Computed values

As2 Ga3 P1 [Cmc2_1]
functional: PET-OMat-S (machine-learned potential)
isotropic average of the lattice thermal conductivity tensor at 300 K: 24.69 W m-1 K-1
orientation-averaged phonon thermal conductivity at 300 K for isotopically pure material: 25.15 W m-1 K-1

Cd1 Cu1 O1 S1 [P4/nmm]
functional: v2-sregTM
near-Fermi-level density of states (DOS, window half-width ≈ 0.2 eV): 0.296 states/eV per atom

CrB-type zirconium monosilicide, (010)-plane biaxial strain: +3%, cell clamped out of plane
functional: LAK
remark: doubtful
mean Fermi speed: 4.213 10⁵ m/s

Li1 Rh1 Sn1 Zr1 [F-43m]
functional: PBEsol+DMFT
highest long-lived on-site d-electron moment in the paramagnetic (PM) phase: 0.000 μB
largest instantaneous d-shell magnetic moment: 1.188 μB

Lu3 N4 Nb1 [Cmmm], lattice parameters set to Sc3NbN4 values
functional: DFT (PBEsol)
electrical resistivity at 300 K: 15.2 μΩ cm

Ti7MnGe4 [C2/m], +0.8% biaxial strain in the (001) plane
functional: r2SCAN meta-GGA
minimum optical phonon frequency ω_min at the Γ point (imaginary modes negative): 37.63 cm-1

In2 S5 Sn1 [P1], lattice parameters set to In2SnSe5 values
functional: HSE06 hybrid DFT
theoretical direct band gap: 2.415 eV

Bi1 Mn2 Se1 [C2/m]
functional: HSE06 hybrid DFT
near-Fermi-level density of states (DOS, window half-width ≈ 0.4 eV): 0.187 states/eV per atom
spin polarization ratio near the Fermi energy: 27.94 %
largest on-site spin moment: 4.605 μB

Sc3NbO [Pm-3m]
functional: MACE-MPA-0 (machine-learned potential)
isotropic shear modulus μ (Hill approximation): 38.76 GPa
Young's modulus (Voigt–Reuss–Hill average): 103.0 GPa
C11: 127.6 GPa
C12: 87.23 GPa
C44: 59.86 GPa
Poisson's ratio νH in the Hill approximation: 0.329

As2 B5 N3 [Imm2], lattice parameters set to B5N3P2 values
functional: rSCAN
reflectance at 589 nm: 20.49 %
k (589 nm): 0.073
index of refraction n for 193 nm light: 3.406
k (193 nm): 1.288

beta-trisilicon tetranitride, +3.38% [0001]/[11-20] shear strain
functional: GFN1-xTB (tight binding)
remark: without LO-TO splitting
ω_max(Γ): 849 cm-1
experimental value: unstrained Si3N4 (P63/m): highest zone-centre phonon 1047 cm⁻¹ (Raman)

AgCuIn2Te4 [I-42m], +1% biaxial strain in the (001) plane
functional: DFT (PBEsol)
volume per atom: 31.4 Å^3/atom

Be3Zn3S5Se [P3m1], +1% biaxial strain in the (0001) plane
functional: HSE06+BSE
real part of the complex refractive index at 589 nm with excitonic effects: 2.510

Cs1 K2 Nb1 O4 [I-4]
functional: MACE-MPA-0 (machine-learned potential)
volume per atom: 24.3 Å^3/atom

Mo1 Re1 S3 Te1 [P3m1]
functional: r2SCAN+D3(BJ)
near-Fermi-level density of states (DOS, window half-width ≈ 0.2 eV): 0.392 states/eV per atom

Ba2 F6 Mg1 [P-3m1]
functional: WC
formation energy per atom: -3.73 eV/atom

skippenite (Bi2Se2Te) [R-3m], +1.2% shear strain between [1-100] and [11-20]
functional: r2SCAN+D3(BJ)
theoretical direct band gap: 0.995 eV
experimental value: unstrained Bi2Se2Te (alloy, R-3m): band gap 0.25 eV (ARPES at 10-80 K)

N5 Nb4 [I4/m]
functional: HSE06 hybrid DFT
minimum optical phonon frequency ω_min at the Γ point (imaginary modes negative): 134.4 cm-1

V2ZnN [P63/mmc], on the lattice of Ti2ZnN
functional: HSE12s
near-Fermi-level density of states (DOS, window half-width ≈ 0.2 eV): 0.510 states/eV per atom

As4 Ge2 Mg1 Zn1 [Pc]
functional: PBEsol+D3(BJ)
volume per atom: 23.4 Å^3/atom

ordered Ge0.125Si0.875 [P-4m2]
functional: GFN1-xTB (tight binding)
volume per atom: 22.2 Å^3/atom

B2 Li2 O6 Zr1 [R-3m]
functional: DFT (PBEsol)
formation energy per atom: -2.60 eV/atom

Ta5 Zn1 [P-62m]
functional: optB86b-vdW
formation energy per atom: 0.23 eV/atom

As1 Br3 Cl3 Mg1 Rb1 [P1]
functional: BEEF-vdW
ΔE_mix vs. P312 RbMgAsCl6 and P312 RbMgAsBr6: -1.843 meV atom⁻¹